Computed values

At the MACE-MPA-0+D3(BJ) (machine-learned potential) level, ordered InGa₀.₅Al₀.₅O₃ (R3, rhombohedral) (under 5 GPa) shows an atomic volume of 10 Å^3/atom.
At the PET-MAD-S 1.6 (machine-learned potential) level, AlGa₅Sb₆ (P3m1, trigonal) shows an atomic volume of 29 Å^3/atom.
At the PET-OMat-S (machine-learned potential) level, ZrCr2N3 (P-3m1) shows an atomic volume of 10 Å^3/atom.
According to DFT-PBE, Nb₃Si₃C₄Ge₂ (P3m1, trigonal) (under 20 GPa) has an atomic volume of 13 Å^3/atom.
At the MACE-MPA-0 (machine-learned potential) level, ordered CdS₀.₄Se₀.₂Te₀.₄ (R3m, rhombohedral) (+2% biaxial strain parallel to (0001)) shows an atomic volume of 32 Å^3/atom.
At the DFT-PBE level, CuPt-ordered InGaSb2 (R3m) (+1% uniaxial strain along [0001]) shows an atomic volume of 33 Å^3/atom.
According to MACE-MPA-0 (machine-learned potential), Ge2STe (R3m) (+1.5% biaxial strain in the (10-10) plane) has an atomic volume of 25 Å^3/atom.
According to rev-vdW-DF2, Ge₂GaSbTe₅ (R3m, rhombohedral) has an atomic volume of 29 Å^3/atom.
According to PET-MAD-S 1.6 (machine-learned potential), AlGaScN₃ (P3m1, trigonal) has an atomic volume of 10 Å^3/atom.
According to DFT-PBE, PbSnSbBi (R3m, rhombohedral) has an atomic volume of 35 Å^3/atom.
At the DFT-PBE level, InAuSb2 (R3m) shows an atomic volume of 33 Å^3/atom.
According to DFT-r2SCAN, LiIn (Pm-3m) has an atomic volume of 19 Å^3/atom. Experimentally, LiIn (Fd-3m) has a volume of 19.53 Å³/atom (diffraction).
At the PET-MAD-S 1.6 (machine-learned potential) level, MoHf₃C₄ (R3̄m, rhombohedral) (+0.75% biaxial strain parallel to (0001)) shows an atomic volume of 12 Å^3/atom.
At the DFT-r2SCAN level, fcc Ti shows an atomic volume of 17 Å^3/atom. In experiments on Ti (P63/mmc), the volume is 17.64 Å³/atom (diffraction).
According to DFT-PBE, ordered CrW₀.₅Mo₀.₅N₂ (P3m1, trigonal) (-2% biaxial strain parallel to (0001)) has an atomic volume of 9 Å^3/atom.
At the DFT-r2SCAN level, Zr₂SnCaO₆ (P4/mmm, tetragonal) shows an atomic volume of 14 Å^3/atom.